With WC, we obtain for ordered CdGeP1.5As0.5 in C2 a mean electron effective mass of 0.05 electron masses.

With HSE06, we obtain for a CaCuZnAl(11-20) slab in R3m (8.5 Å thick film) a work function of 3.97 eV.

With HSE06, we obtain for Se substituting for S (site 2 of 3) in InGaS3 in P61 (1 in 18) a theoretical widest gap near the Fermi level of 3.025 eV and a theoretical gap between filled and empty levels of 3.025 eV. Experiment gives undoped InGaS3 (P61) a band gap of 2.73 eV (imaging spectroscopic ellipsometry).

Calculations on a neutral cobalt vacancy defect (v_Co) in MnCo2Ga3 in P4/mmm (24 atoms/cell) with PBEsol+DMFT yield a largest lasting moment of a d shell in the paramagnet of 2.882 μB and a largest instantaneous moment of a d shell of 3.197 μB.

With PBEsol, we obtain for a (010) film of Mg3In2Ga (about 14 Å thick ({110} on the underlying tetragonal axes), with Al for the outermost Ga) a mean distance to the nearest neighbour of 3.019 Å, a height between the outermost atoms of 11.64 Å and a distance from a replaced site to the nearest atom of the rest of the film of 2.999 Å.

With WC, we obtain for a lead-on-magnesium substitution (Pb_Mg) in MgAu3Cu in C2/c (sublattice concentration 1/6) a density of states within about 0.4 eV of the Fermi level of 0.280 states/eV per atom.

Calculations on Hf2PdSi2 in Immm with SevenNet-l3i5 (machine-learned potential) yield a formation energy of -0.88 eV per atom.

Calculations on CoInSn in P4/mbm with r2SCAN yield a volume of 18.4 Å³ per atom.